polar orthorhombic HfO2 in Pca2_1, #29, P = 7.5 GPa by DFT-r2SCAN => computed smallest direct gap 5.218 eV; vs expt.: HfO2 (monoclinic, P21/c) at ambient pressure: smallest direct gap 5.61 eV (powder, 300 K, diffuse reflectance)
Ga2PAs in P3m1, at 4.5 GPa by GW (G0W0 from PBEsol) => computed smallest direct gap 1.729 eV; vs expt.: GaP0.5As0.5 (alloy, F-43m): smallest direct gap 2.04 eV (polycrystal, 1e+17 carriers per cm³, 300 K, electroreflectance)
KNbO3 in Pm-3m, #221 by DFT-PBE => computed smallest direct gap 2.215 eV
SrO in P63/mmc by B3PW91 => computed smallest direct gap 5.092 eV; vs expt.: SrO (Fm-3m): smallest direct gap 5.79 eV (at X, at an unstated temperature, by optical measurements, on a single crystal)
In3PAs2 in P3m1, #156, biaxial ε_∥ = +1.5%, (0001) plane by DFT-PBE (remark: doubtful: the gap is so narrow that the bands may be crossed or inverted) => computed smallest direct gap 0.042 eV; vs expt.: unstrained In3PAs2 (alloy, F-43m): band gap 0.7 eV (0 K, transmission edge and photoluminescence)
Mg4Sb2O9 in P-3c1, #165 by DFT-PBE => computed smallest direct gap 2.790 eV
Mg3Zn2CdS3Se3 in P31m, #157, ε_[0001] = -2.4%, uniaxial by HSE06@PBE => computed smallest direct gap 2.904 eV
tetragonal BiOI in P4/nmm by DFT-r2SCAN => computed smallest direct gap 2.185 eV; vs expt.: smallest direct gap 1.94 eV (298 K, optical absorption)